First-principles data

Within r²SCAN+rVV10, ordered CuIn₀.₅Al₀.₅O₂ [P-3m1] (remark: without LO-TO splitting) is found to have a highest zone-center phonon frequency of 769 cm⁻¹.
Ag₉InSnBi [P3m1] was studied in PBE, where its lattice constant a equals 6.080 Å, its lattice constant c equals 7.455 Å, its density equals 9.832 g/cm³, its mean distance to the nearest neighbour equals 2.990 Å, its shortest distance from Sn to its first shell of neighbours equals 3.002 Å and its longest distance from Sn to its first shell of neighbours equals 3.041 Å.
Within MACE-MPA-0+D3(BJ) (machine-learned potential), ScPb2BiO6 [Imm2] is found to have a volume of 15 Å³ per atom.
GaAlPSb [R3m] (-1% biaxial strain in the (0001) plane) was studied in PBE, where its strain normal to the (0001) plane equals 0.461 %.
MnPtTe2 [P-3m1] was studied in r²SCAN, where its net magnetic moment equals 1.0 μB per atom.
Within LAK, CrMnO₄ [Cmmm] is found to have a net magnetic moment of 0.2 μB per atom. Experimentally, Mn0.5Cr0.5O2 (alloy, orthorhombically distorted rutile, CaCl2 type, Pnnm) has a saturation moment per atom of 0.107 μB.
GaN was studied in rev-vdW-DF2, where its theoretical band gap equals 1.8 eV. Measurements on it find a band gap of 3.45 eV (298 K, direct).
Ru₃NiCuAl₃ [Amm2] was studied in MACE-MPA-0 (machine-learned potential), where its shear modulus (Hill average) equals 95.49 GPa, its Young's modulus (Hill average) equals 243.5 GPa, its Poisson's ratio (Hill average) equals 0.275, its longitudinal speed of sound in a polycrystal equals 6.202 km/s, its transverse speed of sound in a polycrystal equals 3.454 km/s and its elastic Debye temperature equals 485.4 K.
ordered GaTe₀.₂₅Se₀.₇₅ [P3m1] (under uniaxial strain of -1.5% in the [1-100] direction) was studied in HSE06@PBE, where its theoretical smallest direct gap equals 1.204 eV.
Within PET-OMat-S (machine-learned potential), ordered Ba₀.₅Sr₀.₅O [R-3m] is found to have a volume of 20 Å³ per atom.
Within LDA, CsInCl2 [Cmcm] is found to have a mean electron effective mass of 0.77 electron masses.
Within rev-vdW-DF2, Ti2Si3C3Sn2 [P3m1] (on the lattice of Pb2Si3C3Sn2) is found to have a net magnetic moment of 0.1 μB per atom.
In₂GaAl₃N₆ [Cm] (+1.5% equibiaxial strain in (001)) was studied in HSE06@PBE, where its theoretical smallest direct gap equals 2.809 eV.
Within PBEsol, SrFePt [Imma] (-2.4% uniaxial strain along [100]) is found to have a volume of 18 Å³ per atom.
Within PBE, a 2D sheet of TiWS₂Se₂ is found to have a work function of 5.8 eV.
Within GFN1-xTB (tight binding), dhcp Pd [P6₃/mmc] is found to have a volume of 16 Å³ per atom. Experiment gives Pd (Fm-3m) a volume of 14.71 Å³/atom (diffraction).
WReSe₄ [P-6m2] (3 GPa) was studied in PBE+D3(BJ), where its volume equals 19 Å³ per atom.
Within PBEsol, LiBiV₂O₇ [C2] (under uniaxial strain of +0.8% in the [001] direction) (remark: doubtful) is found to have a mean electron effective mass of 1.98 electron masses.
Cs₂PbGeI₆ [Fm-3m] was studied in PBEsol, where its density equals 4.924 g/cm³, its mean distance to the nearest neighbour equals 3.210 Å, its lattice constant a equals 12.08 Å and its mean distance from the I site to its 2 nearest neighbours equals 3.020 Å.
Within MACE-MPA-0 (machine-learned potential), CoNi₂TeO₆ [R3] is found to have a volume of 11 Å³ per atom.
Within rev-vdW-DF2, HfSnS₂Se₂ [P3m1] (+1% equibiaxial strain in (0001)) is found to have an energy relative to the unstrained cell of 1.971 meV/atom and a mean in-plane stress, positive in tension of 1.348 GPa.
Li₂CdSiS₄ [I-4] (under uniaxial strain of -1% in the [001] direction) was studied in PBE, where its theoretical smallest direct gap equals 3.297 eV. Experiment gives unstrained Li2CdSiS4 (orthorhombic, Pmn21) a band gap of 3.76 eV.
AlZrCN [P4/mmm] (under biaxial strain of +1.5% in the (001) plane, other dimensions fixed) was studied in PBEsol (remark: without LO-TO splitting), where its highest zone-center phonon frequency equals 601 cm⁻¹.
Sc₂Ge₂Te₅ [P-3m1] (under uniaxial strain of +1% in the [1-100] direction) was studied in PBEsol0, where its theoretical smallest direct gap equals 1.657 eV.
Within MACE-MPA-0 (machine-learned potential), CaTaO₃ [Pm-3m] is found to have a shear modulus (Hill average) of 56.74 GPa, a Young's modulus (Hill average) of 155.1 GPa, an elastic constant C11 of 380.8 GPa, an elastic constant C12 of 100.0 GPa, an elastic constant C44 of 27.65 GPa and a Poisson's ratio (Hill average) of 0.366.
Within optB88-vdW, Zn3Sb2 [Pn-3m] (remark: doubtful) is found to have a density of states within about 0.2 eV of the Fermi level of 0.216 states/eV per atom.
InN was studied in PBE+D3(BJ), where its formation energy equals 0.0 eV per atom. When InN (P63mc) is measured, the formation enthalpy is -4.2 kcal/mol (298 K).
monoclinic HfO2 [P21/c] (+0.5% biaxial strain in the (010) plane) was studied in LDA (remark: doubtful), where its hole mass (harmonic mean over directions) equals 2.422 m_e.
Within EAM (force field), PtAgCu2 [R-3m] (+1.6% uniaxial strain along [0001], other dimensions held) is found to have an energy relative to the unstrained cell of 2.320 meV/atom and a uniaxial stress, positive in tension of 3.314 GPa.
Pt was studied in GFN1-xTB (tight binding), where its elastic constant C11 equals 197.1 GPa, its elastic constant C12 equals 190.4 GPa and its elastic constant C44 equals -16.80 GPa. Experiment gives it a C11 of 347 GPa (fcc), a C12 of 251 GPa (fcc) and a C44 of 76.5 GPa (single crystal, 300 K).
Within r²SCAN, Zr₃Ni₃Sb₄ [I-43d] (remark: without LO-TO splitting) is found to have a highest zone-center phonon frequency of 273 cm⁻¹.
Within AM05, isoferroplatinum (FePt₃) (same cell size and shape as VPt₃) is found to have a net magnetic moment of 1.1 μB per atom. In experiments on unstrained FePt3 (disordered fcc, Fm-3m), the saturation moment per atom is 1 μB (disordered by cold working, low temperature).